Simulation summary

We ran PBEsol on the molybdenum silicide MoSi (P213) and found that its DOS near EF (about ±0.2 eV) is 0.671 states/eV per atom.
We ran mBEEF on ordered HfGe0.25Sn0.75 (P-43m) and found that its formation energy per atom is 0.69 eV/atom.
We ran PBEsol on YCuOS (P4/nmm) and found that its calculated lowest direct bandgap is 1.575 eV.
We ran r2SCAN on Cd2Hg2ZnSe5 (Imm2) (remark: without LO-TO splitting) and found that its highest optical phonon frequency at Γ is 205 1/cm.
When the copper zinc aluminum sulfide CuZn2AlS4 (I-42m) is calculated with PET-OMAD-S (machine-learned potential), the bulk modulus B is 81 GPa.
When intermetallic PtPdNi4 (F-43m) is calculated with AM05, the formation energy per atom is 0.03 eV/atom.
When intermetallic ScCdPt2In2 (P-4m2) is calculated with PET-OMAD-S (machine-learned potential) (remark: without LO-TO splitting), the highest optical phonon frequency at Γ is 222 1/cm.
We ran HISS on Pd2InF8 (C2/m) and found that its V/N is 14.0 Å3/atom.
We ran HSE12s on intermetallic ZrPb (Cmcm) (remark: doubtful) and found that its average band velocity magnitude at EF is 3.654 10⁵ m/s.
We ran HSE06+BSE on CN (Pnnm) (+1% biaxial strain in the (010) plane) and found that its n at 589 nm including e–h interaction is 2.298. Measurements on CN (Pbca) find a refractive index of 1.462 (film, at 670 nm, 100 K, two-laser interferometry).
When the rubidium sodium phosphide RbNa2P (R-3m) is calculated with BEEF-vdW (remark: without LO-TO splitting), the highest optical phonon frequency at Γ is 214 1/cm.
When the sodium manganese tin sulfide Na2MnSnS4 (I-4) is calculated with HSE12, the net magnetization is 0.00 μB/atom.